Calculated properties

L12 InLa3 (Pm-3m)
functional: r2SCAN+SOC
mean atomic volume: 33 Å3/atom
observed: volume = 32.88 Å³/atom (diffraction)

AlInSc2O6 (R3), biaxial ε∥ = -1%, (0001) plane
functional: MACE-MPA-0 (machine-learned potential)
mean atomic volume: 11 Å3/atom

ordered W0.5Mo0.5O2 (Pnc2)
functional: DFT-PBEsol
mean atomic volume: 11 Å3/atom

Bi2Na (Fd-3m)
functional: DFT-PBEsol
mean atomic volume: 33 Å3/atom

Ni3Ag3Sn2 (Pm)
functional: DFT-PBE
mean atomic volume: 16 Å3/atom

Mo3RuNi2Si3 (P3m1)
functional: DFT-PBE
mean atomic volume: 15 Å3/atom

CaAl2Si2-type Cd2BaAs2
functional: DFT-PBEsol
mean atomic volume: 27 Å3/atom

famatinite-type Cu3SbSe4
functional: DFT-PBE
mean atomic volume: 24 Å3/atom
observed: volume = 22.59 Å³/atom (diffraction)

SnHfSe4 (P-4m2), at p = 2 GPa
functional: PET-OMat-S (machine-learned potential)
mean atomic volume: 25 Å3/atom

ordered Sn0.125Ge0.875 (I-42m)
functional: DFT-PBE
mean atomic volume: 25 Å3/atom

Al2NP (P-4m2)
functional: revPBE
mean atomic volume: 15 Å3/atom

Zn2STe (R3m), +1.6% biaxial strain in the (0001) plane
functional: PET-OMAD-S (machine-learned potential)
mean atomic volume: 24 Å3/atom

wurtzite indium antimonide
functional: PET-OMAD-S+D3(BJ) (machine-learned potential)
mean atomic volume: 33 Å3/atom
observed: InSb (F-43m): volume = 33.98 Å³/atom (diffraction)

Ga2NP (P3m1)
functional: r2SCAN+rVV10
mean atomic volume: 15 Å3/atom

Ni2Hf3Si3 (Cmcm)
functional: DFT-PBE
mean atomic volume: 15 Å3/atom
observed: volume = 15.35 Å³/atom (diffraction)

B4N3As (Pmm2)
functional: DFT-PBEsol
mean atomic volume: 8 Å3/atom